Within r2SCAN, Ca2MgWO6 (Fm-3m) is found to have a V/N of 11.8 A^3/atom. Measurements on Ca2MgWO6 (P21/c) find a volume of 11.60 Å³/atom (293 K, diffraction).

Pb2FeNbO6 (P4/mmm) (+1.5% shear strain between [001] and [100]) was studied in PBEsol, where its net spin moment equals 0.33 μB/atom.

Within PBEsol, RhPtCu$_3$Al$_{10}$ (Pm) is found to have an E$_{form}$ of -0.29 eV atom⁻¹.

Within vdW-DF-cx, elpasolite Cs$_2$NaYF$_6$ is found to have a V/N of 18.8 A^3/atom.

Within r2SCAN, Ba$_2$GaVO$_6$ (Pmm2) (remark: doubtful: it includes the strain energy of another functional's geometry) is found to have an E$_{form}$ of -2.73 eV atom⁻¹.

Within PBE, Ba2ZrTiO6 (Fm-3m) (remark: doubtful) is found to have an ε$_s$ of 271.8.

A sheet of Sb2Se2Te was studied in revPBE (remark: doubtful), where its EA equals 4.00 eV.

CsKHCl (P4mm) (+2.4% uniaxial strain along [001], other dimensions held) was studied in r2SCAN, where its CBM effective mass equals 0.94 m_e.

Within r2SCAN, ZrNbCN (P4/mmm) is found to have a V/N of 11.8 A^3/atom.

Within HSE06@PBE, LiBiO$_3$ (R$\bar{3}$) is found to have a computed smallest direct gap of 2.595 eV. In the lab, LiBiO3 (Pccn) shows an optical gap of 1.8 eV (diffuse reflectance).

Within PBE+U, Eu$_5$Re$_3$Zn$_2$ (I2$_1$3) is found to have a net spin moment of 3.06 μB/atom.

Within PET-OMat-S (machine-learned potential), tetragonal Mn3AgN (#115) (+2% biaxial strain in the (001) plane) (remark: doubtful) is found to have an elastic strain energy of 5.563 meV atom⁻¹ and a mean in-plane stress (negative in compression) of 3.701 GPa.

NaTl-type LiGa was studied in PBEsol (remark: doubtful), where its average nearest-neighbor distance equals 2.689 Å, its lattice constant a equals 6.209 Å and its ⟨d$_{NN}$⟩ (Ga site, 8-fold coordination) equals 2.689 Å. Experiment gives LiGa (Fd-3m) a = 6.2 Å (NaTl type).

WS$_2$ (P6$_3$/mmc) ((0001)-plane biaxial strain: -0.8%) was studied in PBE+D3(BJ), where its elastic strain energy equals 2.224 meV atom⁻¹ and its mean in-plane stress (negative in compression) equals -2.482 GPa.

AgCuIn$_2$Se$_4$ (Ama2) was studied in PBEsol+D3(BJ) (remark: doubtful: it includes the strain energy of another functional's geometry), where its E$_{form}$ equals -0.23 eV atom⁻¹.

Within PBE, Ba2HoCoSe5 (P-1) is found to have a lattice constant a of 7.343 Å, a lattice parameter b of 8.692 Å and a c lattice constant of 9.404 Å.